formula, space group, case, method, result, experiment
Yb2InSn2, P4bm, -, "a learned potential, Reuss's bound at 300 K, on a structure that the potential relaxed and DFT didn't", Reuss bulk modulus at 300 K by a learned potential 40 GPa, -
TlAg4Te4, C2/m, -, "a learned potential, on a structure that the potential relaxed and DFT didn't", "volume by a learned potential, on a structure that it relaxed and DFT didn't 26.98 Å³ per atom; formation energy by a learned potential, on a structure that it relaxed and DFT didn't -0.089 eV per atom; energy above rivals by a learned potential, on a structure that it relaxed and DFT didn't 35 meV per atom", -
ordered K0.5Li0.5Br, Cmcm, -, r2SCAN+rVV10, formation energy -1.85 eV/atom, -
rosiaite-type CaSb2O6, -, -, DD-RSH-CAM with spin-orbit coupling, computed band gap 6.72 eV, band gap 3.6 eV (layered structure)
Au4Hg3, R-3m, -, PET-OMAD, rise of pressure for each kelvin at fixed volume and 300 K by a learned potential 5.98 MPa/K, -
AlGe2Se, P-3m1, -, r2SCAN+rVV10, formation energy -0.42 eV/atom, -
SrErMg2, P4/mmm, -, "PBEsol, Reuss's bound at 300 K", Reuss bulk modulus at 300 K by PBEsol 28.9 GPa, -
ThCo2Si2, I4/mmm, -, r2SCAN, volume 15.7 Å³/atom, -
NaSrB5O9, P1, -, r2SCAN+rVV10, density 2.57 g/cm³; energy above competing phases 92 meV/atom; cohesive energy 6.45 eV/atom, -
SnSb2Te, R3m, -, r2SCAN+rVV10, magnetic moment 0.00 μB/atom, -
Li2ZrF6, P-31m, -, r2SCAN+rVV10, volume 10.8 Å³/atom, volume 11.12 Å³/atom (diffraction)
Cs3KLi2Ga2F12, P-4m2, -, r2SCAN, "electronic permittivity 2.24; lowest optical vibration at Γ -40 cm⁻¹; highest vibration at Γ, with the longitudinal shift 522 cm⁻¹", -
CsInO2, R-3m, "temperature: 300, carriers: electrons, doping: 20", r2SCAN's bands with HSE06's correction to the gap (with spin-orbit coupling), computed band gap with spin-orbit coupling 3.60 eV, -
Zr3NbAsTe3, P-6m2, -, r2SCAN, magnetic moment 0.00 μB/atom, -
ThGeSiN4, I-4, -, "r2SCAN, of the electrons alone, at long wavelengths", refractive index 2.394; birefringence 0.074, -
La2(CN2)3, R-3c, -, r2SCAN, static dielectric constant 8.9, -